{"compound": "Si2CGe", "space_group": "R3m", "system": "substitutional Al on the Si site (next to 1 Ge and 3 Si), substitution level 1/14", "method": "r2SCAN", "density of states within about 0.4 eV of the Fermi energy [states/eV per atom]": 0.130}
{"compound": "InGaSe2", "system": "neutral Se vacancy (next to 3 In) in a sheet, under +2% of biaxial strain in its plane, 36-atom cell", "method": "PBE+D3", "remark": "doubtful", "valence band maximum below the vacuum level [eV]": 5.44}
{"compound": "InAlO3", "space_group": "P63/mmc", "system": "(10-10)-oriented surface, slab thickness = 5.6 Å", "method": "PBEsol+D3", "calculated energy gap [eV]": 1.55}
{"compound": "La6In2CO", "space_group": "P4/mmm", "system": "substitutional Ba on the La site (next to 2 C), Ba doping level: 8.33%", "method": "r2SCAN", "density of states within about 0.4 eV of the Fermi energy [states/eV per atom]": 0.559}
{"compound": "tetragonal SrTiO3", "system": "neutral vacancy on the O sublattice (4-fold site), 40-atom supercell, referenced to the pure elements", "method": "MACE-MPA-0 (machine-learned potential)", "formation enthalpy [eV]": 4.78}
{"compound": "YSc2N3", "space_group": "P-3m1", "method": "PW91", "density of states within about 0.2 eV of the Fermi energy [states/eV per atom]": 0.023}
{"compound": "rock salt SrTe", "space_group": "Fm-3m", "system": "(1 1 0)-oriented surface, slab thickness = 9.4 Å", "method": "HSE06@PBE", "calculated energy gap [eV]": 2.50, "experiment": "bulk SrTe (Fm-3m): smallest direct gap = 3.6 eV (optical spectroscopy)"}
{"compound": "PdNiGe2", "space_group": "Pmn21", "system": "(100) surface, 8.8 Å film", "method": "PBE", "work function [eV]": 4.59}
{"compound": "Ti2CrN3", "space_group": "P-3m1", "system": "substitutional W on the Ti site, W doping level: 25%", "method": "r2SCAN", "density of states within about 0.4 eV of the Fermi energy [states/eV per atom]": 0.371, "degree of spin polarisation around E_F [%]": -8.73, "net spin magnetic moment per cell [Bohr magnetons]": 5.176, "largest atomic spin magnetic moment [Bohr magnetons]": 2.768}
{"compound": "δ-Ni2Al3", "space_group": "P-3m1", "system": "(10-10) surface, 10.5 Å film", "method": "PBE", "density of states within about 0.2 eV of the Fermi energy [states/eV per atom]": 0.435}
{"compound": "ScAlN2", "space_group": "P4/mmm", "system": "(1 1 0)-oriented surface, slab thickness = 8.7 Å", "method": "HSEsol", "valence band maximum below the vacuum level [eV]": 4.38}
{"compound": "Sr3GaP3", "space_group": "Cmce", "system": "neutral Sr vacancy (7-fold site), 28-atom cell", "method": "PBE+D3(BJ)", "remark": "doubtful: the moment doesn't fit the electron count, so bands are partly filled on this k-mesh", "net spin magnetic moment per cell [Bohr magnetons]": 1, "largest atomic spin magnetic moment [Bohr magnetons]": 0.054}
{"compound": "ZrTiS4", "space_group": "P-3m1", "system": "neutral Zr vacancy, 24-atom cell", "method": "PBE+D3(BJ)", "remark": "doubtful: the moment doesn't fit the electron count, so bands are partly filled on this k-mesh", "net spin magnetic moment per cell [Bohr magnetons]": 2.285, "largest atomic spin magnetic moment [Bohr magnetons]": 0.238}
{"compound": "BiSbTe3", "space_group": "C2/m", "system": "sheet, 2 layers", "method": "PBEsol+D3", "valence band maximum below the vacuum level [eV]": 4.70}
{"compound": "rutile HfO2", "space_group": "P42/mnm", "system": "(110) surface, 10.4 Å film", "method": "r2SCAN+rVV10", "surface formation energy [J/m^2]": 1.57}
{"compound": "ScTaAlGaSi2", "space_group": "C2", "method": "SCAN", "density of states within about 0.4 eV of the Fermi energy [states/eV per atom]": 0.596}
{"compound": "As3P", "space_group": "R-3m", "system": "substitutional Si on the P site, substitution level 1/8", "method": "PBEsol", "length of lattice vector a [Å]": 7.403, "c-axis lattice parameter [Å]": 9.979, "average distance from the dopant site to its 3 nearest neighbors [Å]": 2.463, "change in cell volume per atom [%]": -1.032}
{"compound": "Be3ZnSTe2Se", "space_group": "Cm", "method": "PBE", "⟨ε_∞⟩": 6.960}
{"compound": "BiSb3Se2Te4", "space_group": "Cm", "system": "sheet, 1L", "method": "HSE06", "calculated min. direct gap [eV]": 1.360}
{"compound": "AuI", "space_group": "P42/ncm", "system": "sheet, 2-layer", "method": "rVV10", "calculated energy gap [eV]": 1.41}
{"compound": "Li2FeCoO4", "space_group": "C2/m", "method": "PBEsol", "formation energy from the elements [eV atom⁻¹]": -1.61}
{"compound": "A15 Ta3Sn", "system": "neutral vacancy on the Ta sublattice, Sn-rich case, periodic cell with 32 atoms", "method": "LDA", "formation enthalpy [eV]": 2.04}
{"compound": "gamma-Ge3N4", "method": "PET-OMat-S+D3(BJ) (machine-learned potential)", "formation energy from the elements [eV atom⁻¹]": -0.15, "experiment": "Ge3N4 (phase not stated): formation enthalpy = -0.0973 eV/atom (298 K)"}
{"compound": "SnSiO4", "space_group": "C2221", "method": "PBE", "average electron effective mass [m₀]": 0.57}
{"compound": "anatase-type ZrO2", "system": "(1 0 0)-oriented surface, slab thickness = 8.1 Å", "method": "HSE06@PBE", "valence band maximum below the vacuum level [eV]": 7.97}
{"compound": "ZrTiSi4", "space_group": "Amm2", "system": "substitutional Mo on the Ti site, substitution level 1/5", "method": "PBEsol", "density of states within about 0.4 eV of the Fermi energy [states/eV per atom]": 0.341}
{"compound": "InAlAs2", "space_group": "R3m", "system": "substitutional Zn on the Al site (site 2 of 2), substitution level 1/8", "method": "PBEsol", "length of lattice vector a [Å]": 4.144, "c-axis lattice parameter [Å]": 40.94, "average distance from the dopant site to its 4 nearest neighbors [Å]": 2.472, "change in cell volume per atom [%]": -0.461}
{"compound": "Zr2SiGe", "space_group": "P21/m", "system": "(0 1 0)-oriented surface, slab thickness = 7.7 Å", "method": "PET-OMAD-S (machine-learned potential)", "surface formation energy [J/m^2]": 1.82}
{"compound": "HfS2", "space_group": "I-42d", "system": "Al substituting for Hf, 10% Al", "method": "r2SCAN", "length of lattice vector a [Å]": 5.785, "c-axis lattice parameter [Å]": 10.58, "average distance from the dopant site to its 4 nearest neighbors [Å]": 2.249, "change in cell volume per atom [%]": -2.633}
{"compound": "HfZrSeS5", "space_group": "Pm", "method": "SevenNet-l3i5+D3(BJ) (machine-learned potential)", "V/N [Å^3/atom]": 20.7}
{"compound": "Sn2CGe", "space_group": "R3m", "system": "(11-20) surface, 3.9 Å film", "method": "MACE-MPA-0 (machine-learned potential)", "surface formation energy [J/m^2]": 0.60}
{"compound": "H2CdO2", "space_group": "P-3m1", "method": "vdW-DF-C09", "V/N [Å^3/atom]": 9.5, "experiment": "H2CdO2 (Cm): volume = 9.85 Å³/atom (diffraction)"}